Calculated properties

Q: What does r2SCAN+rVV10 give for Ru(acac)3 adsorbed on W(110), with half a layer of O in threefold hollows (2×1) (0.59 intact molecules per nm²) (remark: partly dissociated, with a bond stretched by over 18%)?
A: The net Bader charge on the adsorbate is -0.45 e, the work function change on adsorption is -1.69 eV and the magnitude of the adsorbate's Hirshfeld spin moment is 0.00 μB.

Task: estimate the DFT-PBEsol result for P substituting for Ir at the metastable form of the coincidence interface of IrAl(110) with O-terminated α-quartz SiO2(0001) (Γ = 1/1.27 atoms/nm², 10:6 interface supercell, twisted by 0°, SiO2 lattice strained 1.4% and -0.6%) (remark: not checked against measurements; an idealized interface, with no sites tried inside the SiO2; the partner has distorted; the clean interface may be only metastable).
Answer: segregation energy from a substitutional site in bulk IrAl (negative if bound) (most stable site) -5.11 eV

Q: What does DFT (LDA) give for rutile-structured TiO2 with Ti-site Ge substitution (1 in 8 f.u.) (coherent (110) epilayer on IrO2 substrate, SG Cm, ideal rutile crystal axes (a ≤ b)) (remark: not checked against measurements; for one orientation of the dopants)?
A: The lattice constant a is 4.432 Å, the lattice constant b is 4.432 Å, the lattice constant c is 3.140 Å, the volume per formula unit is 30.83 Å³ and the largest deviation of a cell angle from 90° is 0.2 degrees.

Q: What does DFT-r2SCAN give for a suspended (111)-oriented film, 0.66 nm in thickness, of Rh (rhodium) in Fm-3m (3 atomic planes, ordered array of 8 N adatoms per nm² on the upper surface) (remark: not checked against measurements; magnetic here, unlike the bulk, perhaps spuriously; the adsorbed layer is unstable against desorbing as molecules)?
A: The adsorption energy per N atom (against ½ N2, negative if bound, without zero-point energy) is 0.07 eV.

Task: estimate the RPBE result for AsH3 on the bare iridium (111) surface (0.98 intact molecules per nm²) (remark: the same calculation in r2SCAN+rVV10 missed its lab check; at best metastable, as a reacted form is lower in r2SCAN+rVV10).
Answer: adsorption energy (negative if bound) -0.79 eV

Task: estimate the r2SCAN+rVV10 result for the reaction Si-O + H2O → Si-OH + H-O of one molecule with one Si-O bond in a-Si2N2O (transition state for one representative 1.61 Å bond, attacked Si coordinated to 3 O and 1 N, leaving O coordinated to 2 Si at 122° to that bond) (remark: a learned potential made the glass; the attacked bond doesn't fully break).
Answer: Bader charge of the attacked Si 3.21 e, Bader charge of the leaving O -1.55 e, Bader charge of the molecule's O -1.36 e and Bader charge of the transferred H 0.62 e

Task: estimate the LAK on r2SCAN geometries result for an O atom (bonded to 1 In, 1 Ga and 1 Zn; 2.94 Å from the defect) at an O vacancy holding one H (charge -1; as H on metal; the missing O was bonded to 3 Ga; nearest metals Ga at 1.4 Å, In at 2.1 Å, Zn at 2.4 Å, Ga at 3.3 Å and Ga at 3.4 Å) in amorphous mixed oxide of indium, gallium and zinc in the atomic proportions 1:3:2 (remark: such values missed their lab check; a learned potential made the glass; metals trap two of the electrons, and in HSE06 such forms are almost never as stable as charge +1).
Answer: quadrupole coupling C_Q of ¹⁷O 4.70 MHz

Q: What does r2SCAN on r2SCAN+rVV10 geometries give for one N2 molecule in amorphous SiBCN with 8% H (modelled as Si28B24N54C8H10) (at one cell's bottleneck, in a ring of 8 Si, 3 B and 11 N atoms, centred 1.91 Å from the nearest atom of the undisturbed glass, closest contact N to H 2.21 Å) (remark: not checked against measurements; the glass is a bond-switching model; for the intact gas, which may also react with the glass; counted from a lower form of the glass)?
A: The barrier to diffusion (highest point of the easiest path through the glass, relative to the lowest site) is 1.49 eV.

Task: estimate the DFT-r2SCAN result for wurtzite GaN with Mg on 25% of the cation sites and Zr on 25% of the cation sites (stress-free, one quasi-random Ga24Mg12Zr12N48 cell, single domain) (remark: not checked against measurements).
Answer: elastic constant C11 251 GPa, elastic constant C12 125 GPa, elastic constant C13 112 GPa, elastic constant C33 175 GPa and elastic constant C44 75 GPa

Q: What does DFT-HSE06 give for Zr at an interstitial site in Si (silicon) (charge 0, spin 1, about C3v symmetry, nucleus: Si with 4 Si at 2.34 to 2.47 Å and 1 Zr at 2.78 Å, 2.78 Å from the atom with the most spin, mean of 3 alike) (remark: the ground state is unsure; not fully relaxed)?
A: The net spin on the atom (in its Voronoi cell) is 0.123 electrons, the net s spin on the atom (in its PAW sphere) is 0.001 electrons, the net p spin on the atom (in its PAW sphere) is 0.036 electrons and the net d spin on the atom (in its PAW sphere) is 0.002 electrons.

Q: What does DFT-r2SCAN give for an N atom (bonded to 5 Ti at 2.12 to 2.18 Å and 1 La at 2.98 Å; bonded to the added La; in the electrode's outer plane) at La on Hf's site (2.9 Å into the amorphous HfO2 from the electrode's outer plane) in a stack of sandwich of non-crystalline HfO2 between TiN(001) slabs (oxygen content raised by 5.2 atoms per nm²) (remark: one small model of the interface; the stack has a lower, rebuilt form; includes a wider rearrangement of the stack; atoms move off their sites)?
A: The Bader charge of N (ground state) is -1.72 e.

Task: estimate the PBEsol ΔSCF on r2SCAN+rVV10 geometries result for a surface Al atom (bonded to 3 O and F, and to F of the adsorbate; 3.2 Å below the adsorbate-free surface's top heavy atom) beside reacted XeF2 (split into Xe (with no bond to the surface) and 2 × F (on Al)) on F/a-Al2O3 at 7.2 F atoms nm⁻² (at a coverage of 0.90/nm²) (remark: its lab check passed, but had no case like this; one small patch, and a learned potential made the glass; the surface is metastable, as it has a lower form; other products may be lower).
Answer: core-level Al 2p3/2 binding-energy shift (relative to the substrate's own line) 0.93 eV

Q: What does ωB97M-V//ωB97X-D3(BJ) give for gaseous In(NEtMe)3 (name: tris(ethylmethylamido)indium) (remark: not checked against measurements)?
A: The vertical ionization energy is 7.32 eV, the adiabatic ionization energy is 6.77 eV, the adiabatic electron affinity is 0.84 eV and the anion vertical detachment energy is 1.75 eV.

Q: What does r2SCAN+rVV10 give for a C atom (in C5H7O; bonded to H and 2 C) of reacted acetylacetone (enol) (split into C5H7O (on Ta) and OH (on Ta)) on bare cubic TaN(100), distorted (coverage 0.65 per nm²) (remark: the thin slab distorts; the surface is metastable, as it has a lower form; other products may be lower)?
A: The bond length C-H is 1.09 Å, the bond length C-C is 1.40 Å and the height above the adsorbate-free surface's top heavy atom is 2.6 Å.

Task: estimate the DFT-HSE06 result for a F substitutional on O next to an O vacancy in monoclinic hafnium oxide (O sites: CN = 3 to Hf, d_avg = 2.08 Å, and CN = 3 to Hf, d_avg = 2.08 Å, M = 1 μB (q = +2), 0 μB (q = +1), metastable at q = +1) (remark: the pair isn't bound at some charges; the host also self-traps holes; such barriers missed their lab check, and real ones can be far lower).
Answer: classical capture barrier from the configuration-coordinate curves (hole capture at charge +1) 1.93 eV and Marcus capture barrier (hole capture at charge +1) 1.94 eV

Task: estimate the DFT-r2SCAN result for a Zn atom (bonded to 4 O at 1.92 to 2.04 Å) in amorphous mixed oxide of indium, gallium and zinc in the atomic proportions 4:1:1 (pristine structure from quench run 4) (remark: such values missed their lab check; a learned potential made the glass).
Answer: quadrupole coupling C_Q of ⁶⁷Zn 23.7 MHz and field-gradient asymmetry η 0.42

Task: estimate the PBEsol on r2SCAN geometries result for Si on Ti's site in Ti2N in P42/mnm (remark: not checked against measurements).
Answer: solution energy (against bulk Si and bulk Ti) 3.01 eV

Task: estimate the RPBE//r2SCAN+rVV10 result for the ligand transfer F* + Hhfac → hfac* + HF, which hands hfac to a top Al atom (originally bonded to 5 F) on amorphous AlF3 (cell area 1.39 nm²) (remark: r2SCAN+rVV10 missed its lab check on barriers; a higher saddle may lie on the way; a lower path may exist; one site of one small amorphous model; the barrier may be largely the molecule's release from another site).
Answer: activation barrier (from the adsorbed state) 1.64 eV, transition-state energy (relative to the separated reactants) 1.27 eV and reverse barrier (from the adsorbed products) 0.15 eV

Task: estimate the HSE06-D3//r2SCAN+rVV10 result for InCp adsorbed on hydroxylated wurtzite ZnO(10-10), with 3.0 terminal OH, 3.0 bridging OH and 3.0 H2O per nm² (0.75 intact molecules per nm²) (remark: not checked against measurements).
Answer: adsorption energy (negative if bound) -0.54 eV

Q: What does harmonic transition-state theory on RPBE//rev-vdW-DF2 give for the reaction CH2CH* + O* → C2H2* + OH* on Ru(10-15)?
A: The log10 of the forward rate constant in s⁻¹ (200 °C, per site at unit coverages) is -1.3, the log10 of the forward rate constant in s⁻¹ (300 °C, per site at unit coverages) is 1.2, the log10 of the forward rate constant in s⁻¹ (400 °C, per site at unit coverages) is 3.0 and the log10 of the backward rate constant in s⁻¹ (300 °C, per site at unit coverages) is -1.4.

Q: What does one-shot HSE06 on r2SCAN+rVV10 orbitals and geometries give for a free-standing (-111) film of 5 cation layers cut from monoclinic (P21/c) ZrO2 (at +3% biaxial strain, bare) (remark: not checked against measurements; the k-mesh can miss a band edge)?
A: The ionisation energy (mean of both faces) is 7.45 eV, the electron affinity (mean of both faces) is 2.27 eV and the theoretical band gap (counting any surface states) is 5.18 eV.

Task: estimate the HSE06-D3(BJ)//r2SCAN+rVV10 result for the reaction B2H6(g) → BH3* + BH3(g) (dissociative adsorption) at the two atoms of one dimer (bare Si and bare Si) on Si(001)-2×1 with H background coverage around the reaction site and one Ga atom just beneath that site (surface supercell of 2.36 nm²) (remark: r2SCAN+rVV10 missed its lab check on barriers; a lower path may exist; no saddle was found).
Answer: activation barrier (from the adsorbed state) 1.66 eV and overall barrier (largest rise from any state to a later one, desorption included) 1.66 eV

Task: estimate the rev-vdW-DF2 on r2SCAN+rVV10 geometries result for the reaction Si-F + HCl → Si-Cl + HF of one molecule with one Si-F bond in fluorinated silicate glass (SiOF) containing 7 at.% F (Si36F8O68 cell) (for the bond with the lowest-energy transition state found) (remark: barely checked against measurements; the glass is a bond-switching model; probably about 0.2 eV too low, to judge by coupled cluster on molecules).
Answer: activation barrier (from the molecule's lowest state beside the bond) 1.54 eV

Task: estimate the LAK on r2SCAN geometries result for a Ga atom (bonded to 4 O at 1.86 to 1.92 Å) in amorphous mixed oxide of indium, gallium and zinc in the atomic proportions 2:2:1 (pristine structure from quench run 1) (remark: such values missed their lab check; a learned potential made the glass; the sign means little, as η is near 1).
Answer: quadrupole coupling C_Q of ⁷¹Ga -14.4 MHz

Task: estimate the r2SCAN+rVV10 result for OH on a fluorinated β-Ga2O3(010) slab with 2.9 terminal and 8.7 bridging F per square nanometre (0.73 intact molecules per nm²) (remark: the surface is metastable, as it has a lower form).
Answer: net Bader charge on the adsorbate 0.05 e, vacuum level shift on adsorption -0.18 eV and magnitude of the adsorbate's Hirshfeld spin moment 0.93 μB

Q: What does PBEsol on rescaled r2SCAN geometries give for the Mn-H pair (Mn on Al's site and interstitial H) in Al in Fm-3m (108-site supercell, 3.35 Å apart, sharing 2 host neighbours, H beside 4 Al) (remark: not checked against measurements; takes r2SCAN's k-mesh correction, which is too large for this functional)?
A: The binding energy (positive if they attract) is 0.035 eV.

Task: estimate the transition-state theory with Eckart tunneling on ωB97M-V//ωB97X-D3(BJ) result for the gas-phase reaction Al(CH3)3 + SiH3OH → Al(OSiH3)(CH3)2 + CH4 (second reactant: a molecular model of a lone silanol, in its smallest model; surface modeled: silica) (remark: not checked against measurements; overstated, as the saddle lies below the reactants).
Answer: log10 of the reaction probability per collision (100 °C, high-pressure limit) -2.2, log10 of the reaction probability per collision (200 °C, high-pressure limit) -2.8, log10 of the reaction probability per collision (300 °C, high-pressure limit) -3.2 and log10 of the reaction probability per collision (400 °C, high-pressure limit) -3.5

Q: What does DFT (LDA) give for rock-salt MgO with 2 Be for Mg in 16 formula units (lowest arrangement found, stress-free, space group Cc, pseudocubic axes a ≤ b ≤ c) (remark: not checked against measurements)?
A: The lattice constant a is 4.122 Å, the lattice constant b is 4.133 Å, the lattice constant c is 4.163 Å, the volume per formula unit is 17.74 Å³ and the largest deviation of a cell angle from 90° is 0.4 degrees.

Q: What does rev-vdW-DF2 give for CoAl(110) slab, Al/Co-terminated, with adsorbed atomic B?
A: The shortest bond from adsorbate B to surface Co is 1.82 Å and the shortest bond from adsorbate B to surface Al is 2.31 Å.

Q: What does RPBE give for rock-salt NbC in Fm-3m (remark: not checked against measurements)?
A: The electron-phonon coupling constant λ is 0.922, the transport electron-phonon coupling constant λ_tr is 1.23 and the logarithmic average phonon energy ω_log is 24.9 meV.
In experiments on it, the electron–phonon coupling constant is 0.6 (rock salt, powder, by McMillan's formula, specific heat and Tc with McMillan formula).

Task: estimate the rev-vdW-DF2 result for CN overlayer on Ti5Si3(0001) with both Si and Ti exposed (A = 1.44 nm²) (remark: the surface itself rearranges; at best metastable in rev-vdW-DF2).
Answer: work function (6.9 per nm²) 5.48 eV, mean Bader charge per adsorbate (6.9 per nm²) -1.87 e, work function (8.3 per nm²) 5.96 eV and mean Bader charge per adsorbate (8.3 per nm²) -1.66 e

Q: What does scalar-relativistic ωB97M-V give for a free pair of neutral silicon and argon atoms (lowest electronic state found, relative to the separated-atom limit) (remark: not checked against measurements)?
A: The interaction energy (1 Å apart) is 80.02 eV, the interaction energy (1.1 Å apart) is 53.49 eV, the interaction energy (1.2 Å apart) is 35.31 eV, the interaction energy (1.3 Å apart) is 23.26 eV, the interaction energy (1.4 Å apart) is 15.39 eV and the interaction energy (1.5 Å apart) is 10.25 eV.